Simulation summary

| crystal | space group | system | method | bulk elastic modulus [GPa] | measured |
|---|---|---|---|---|---|
| tetragonal As2 Ga3 Sb1 | I-4m2, no. 119 | - | PBE+D3 | 58 | - |
| Al3Te4 | Fd-3m | - | MACE-MPA-0 (machine-learned potential) | 51 | - |
| NiFe2Co | P-6m2 | - | PET-OMat-S (machine-learned potential) | 131 | - |
| alpha-Sn | Fd-3m, no. 227 | - | r2SCAN | 44 | bulk modulus = 43 GPa (diamond cubic (alpha)) |
| tetragonal C1 N1 Nb1 Ta1 | P4/mmm, no. 123 | - | PET-OMAD-S (machine-learned potential) | 311 | - |
| rutile HfO2 | - | - | BLYP | 199 | HfO2 (PbCl2 type, Pnma): bulk modulus = 340 GPa |
| NaCl-type SnS | - | - | r2SCAN | 60 | SnS (Pnma): bulk modulus = 38.68 GPa (polycrystal, 97% dense, ultrasonic speeds) |
| cubic perovskite NaMgF3 | - | - | SevenNet-l3i5 (machine-learned potential) | 67 | NaMgF3 (orthorhombic perovskite, Pnma): bulk modulus = 75.7 GPa (298 K, adiabatic, isotropic average) |
| Cs | Im-3m | - | optB88-vdW | 6 | bulk modulus = 2 GPa (298 K, isothermal) |
| monoclinic Mg1 O5 Zn4 | C2/m, no. 12 | - | PBEsol | 180 | - |
| tetragonal Ba1 Cr2 O6 Sn1 | P4/mmm, no. 123 | - | PET-OMat-S (machine-learned potential) | 150 | - |
| tetragonal Mg5 S2 Se3 | I-4m2, no. 119 | - | PBE | 49 | - |
| orthorhombic Br1 Cl1 In2 O2 | Pmm2, no. 25 | - | PBE+D3(BJ) | 33 | - |
| tetragonal Al1 La2 O6 Sc1 | P4/mmm, no. 123 | - | MACE-MPA-0 (machine-learned potential) | 177 | - |
| tetragonal Hf1 Nb1 O8 Si2 | I-4, no. 82 | - | SevenNet-0 (machine-learned potential) | 224 | - |
| zinc-blende SiGe | F-43m | - | PET-MAD-S 1.6 (machine-learned potential) | 78 | - |
| alpha-Ti | P6_3/mmc, no. 194 | - | PET-OMat-S (machine-learned potential) | 108 | bulk modulus = 107.7 GPa (293 K) |
| rhombohedral Al1 Cu2 Ir1 | R3m, no. 160 | - | PET-OMat-S (machine-learned potential) | 177 | - |
| CsCl-type RuSi | Pm-3m | - | revPBE | 235 | - |
| rock salt NbN | - | - | PBE | 310 | bulk modulus = 348 GPa |
| rhombohedral Ge4 Mo1 Ni1 | R-3m, no. 166 | - | PET-OMat-S (machine-learned potential) | 114 | - |
| ilmenite-type ZnSiO3 | R-3 | - | PET-MAD-S 1.6 (machine-learned potential) | 212 | bulk modulus = 216 GPa (powder, static compression to 12 GPa) |
| akimotoite (MgSiO3) | R-3 | - | PET-OMat-S (machine-learned potential) | 188 | bulk modulus = 212 GPa (ilmenite structure, 298 K, adiabatic) |
| cubic As1 La1 | F-43m, no. 216 | - | PBEsol | 45 | As1 La1 (Fm-3m): bulk modulus = 92 GPa |
| trigonal Cd1 Hg1 S1 Te1 | P3m1, no. 156 | - | PET-OMat-S (machine-learned potential) | 39 | - |
| cubic Al1 N1 | Fm-3m, no. 225 | - | MACE-MPA-0 (machine-learned potential) | 249 | bulk modulus = 304 GPa (shock compression equation of state) |
| monoclinic Ge3 Ni1 Pt7 Si5 | Pm, no. 6 | - | MACE-MPA-0 (machine-learned potential) | 170 | - |
| trigonal Co1 Fe1 Ni1 | P3m1, no. 156 | - | EAM (force field) | 156 | Co1 Fe1 Ni1 (alloy, Fm-3m): bulk modulus = 177 GPa (from single-crystal sound velocities) |
| tetragonal Ca1 O4 Zn3 | I-42m, no. 121 | - | MACE-MPA-0 (machine-learned potential) | 108 | - |
| Ge | - | under 1.5 GPa | Tersoff (force field) | 82 | Ge (Fd-3m) at ambient pressure: bulk modulus = 77 GPa (experimental reference value) |
| marcasite-type RuSb2 | - | - | r²SCAN+rVV10 | 131 | - |
| Mg2Si | Fm-3m | - | vdW-DF-cx | 59 | bulk modulus = 57 GPa |